First-principles data

With PBEsol, we obtain for IrCu2Al3 (Cmmm) an average volume per atom of 13.1 Å^3/atom.
With PBE, we obtain for cubic strontium chloride an average volume per atom of 29.6 Å^3/atom. When it is measured, the volume is 28.23 Å³/atom (diffraction).
With PET-OMat-S (machine-learned potential), we obtain for SnPbSTe (R3m) an average volume per atom of 30.0 Å^3/atom.
With MACE-MPA-0 (machine-learned potential), we obtain for Ni4CdZnO8 (F-43m) an average volume per atom of 10.8 Å^3/atom.
Calculations on ReO3 (rhenium trioxide) (R-3m) with PBEsol yield an average volume per atom of 13.1 Å^3/atom. Experiment gives ReO3 (Pm-3m) a volume of 13.02 Å³/atom (diffraction).
With MEAM (force field), we obtain for Co2Pd (I4/mmm) an average volume per atom of 12.3 Å^3/atom.
With SevenNet-l3i5 (machine-learned potential), we obtain for Al2YN3 (P-3m1) an average volume per atom of 10.4 Å^3/atom.
Calculations on Al2In6Sb7As (Cm) with PBEsol yield an average volume per atom of 32.3 Å^3/atom.